* Ga₃As₂Sb (#156): GGA-PBE bulk elastic modulus 54 GPa
* ordered W₀.₇₅Mo₀.₂₅S₀.₅Se₁.₅ (#156), -1.2% uniaxial strain along [11-20]: rev-vdW-DF2 hole conductivity effective mass (directional harmonic mean) 1.028 m_0
* Li₂NbPO₆ (#146): LDA ΔHf -2.6 eV per atom
* Ti2HfCN2 (Imm2), -0.5% uniaxial strain along [100]: LDA (VWN) electronic density of states near the Fermi level (within about 0.2 eV) 0.361 states/eV per atom
* CuBiS2 (Pnma), +3.6% biaxial strain in the (001) plane: PBEsol+U computed VBM–CBM gap 0.5 eV; vs expt.: unstrained CuBiS2 (Pnma): band gap = 1.65 eV
* orthorhombic MgGeN2 (Pna21), -3% biaxial strain in the (001) plane, other dimensions held: LDA hole conductivity effective mass (directional harmonic mean) 0.690 m_0, total energy per atom referenced to zero strain 29.34 meV atom⁻¹, average in-plane stress (σxx + σyy)/2 (tensile > 0) -14.25 GPa
* LaCrZn4 (P-62m): GGA-PBE unit-cell parameter a 9.590 Å, unit-cell edge length c 4.308 Å
* vanadium oxyphosphate (#129): GGA-PBE (remark: doubtful: it includes the strain energy of another functional's geometry) energy difference ΔE with respect to the C2/c phase -62.27 meV atom⁻¹
* RbAgCuBr₄ (#131): GGA-PBEsol mean atomic volume 34 Å^3/atom
* defect chalcopyrite cadmium gallium selenide: PET-OMat-S (machine-learned potential) min. optical phonon freq. at Γ (imag. as negative) 62.44 cm^-1
* WC-type VN (P-6m2): GGA-PBE ΔHf -1.2 eV per atom; vs expt.: VN (B1, Fm-3m): formation enthalpy = -217.3 kJ/mol
* rock salt strontium telluride, +2% uniaxial strain along [111], other dimensions held: GGA-PBE computed direct band gap 2.477 eV; vs expt.: unstrained SrTe (Fm-3m): smallest direct gap = 3.6 eV (optical spectroscopy)
* NaLiTaO₂ (#8): PET-OMat-S (machine-learned potential) Debye temperature ΘD from the average sound velocity 328.1 K
* MnFeCoNi (#25), -1.6% biaxial strain in the (001) plane: GGA-PBEsol computed VBM–CBM gap 0.0 eV
* In₄PBi₃ (#38), +0.5% uniaxial strain along [010]: GGA-PBE electronic density of states near the Fermi level (within about 0.2 eV) 0.441 states/eV per atom
* Rb2AgCrF6 (Fm-3m), -3% uniaxial strain along [110], other dimensions held: GGA-PBE max. atomic spin moment ms 2.816 μB, total energy per atom referenced to zero strain 4.144 meV atom⁻¹, σ_uniaxial (tensile > 0) -2.187 GPa